Calculated properties

Crystal & Symmetry & System & measured & Method & Remark & Theoretical energy band gap [eV] \\
\hline
AlNbO4 & P-4m2 & on the lattice of TiNbO4 & - & PBE & - & 1.9 \\
Mg2HgSeTe2 & P3m1, #156 & - & - & PBEsol & - & 0.6 \\
hafnium titanate & P-4m2, #115 & - & HfTiO4 (orthorhombic, Pbcn): optical gap = 3.42 eV (film, annealed, indirect allowed transition, XPS Hf:Ti 0.38:0.62, optical absorption) & GLLB-SC & - & 4.4 \\
gallium monotelluride & - & sheet & - & PBE & - & 1.4 \\
Cu3Au-type TiPt3 & - & +0.5% biaxial strain parallel to (110) & - & PBE & - & 0.0 \\
SnSi7 & Pm, #6 & - & - & LDA & doubtful: the gap is so narrow that the bands may be crossed or inverted & 0.1 \\
aurous iodide & - & sheet & - & HSE06 & - & 3.1 \\
2H-tungsten(IV) selenide & - & -2.4% biaxial strain parallel to (0001) & unstrained WSe2 (2H, P63/mmc): band gap = 1.2 eV (bulk, indirect) & PBE0@PBE & - & 2.0 \\
Cd2FeO6 & - & sheet & - & PBE & - & 0.0 \\
Cu2GaAlO4 & P-3m1 & - & CuAl0.5Ga0.5O2 (alloy, R-3m): band gap = 2.84 eV (optical absorption) & HSE06 & - & 2.9 \\
V3C2 & Pnma, #62 & - & - & LDA & - & 0.0 \\
6H-zinc monosulfide & P63mc, #186 & initial symmetry P63mc & band gap = 3.84 eV (6H) & HSEsol & - & 3.3 \\
Ruddlesden-Popper barium orthoplumbate & I4/mmm, #139 & strained +1.8% in shear between [001] and [110] & unstrained Ba2PbO4 (I4/mmm): band gap = 1.45 eV (powder, diffuse reflectance) & HSE06@PBE & - & 2.2 \\
Hf4S5Se3 & - & sheet & - & HSE06 & - & 1.5 \\
Lu3CuS3Te2 & P-62m & - & - & r²SCAN+D4 & - & 1.9 \\
Ga2SeS & P3m1, #156 & ordering with P3m1 symmetry, 33% of pairs unlike & - & HSE06@PBE & - & 1.9 \\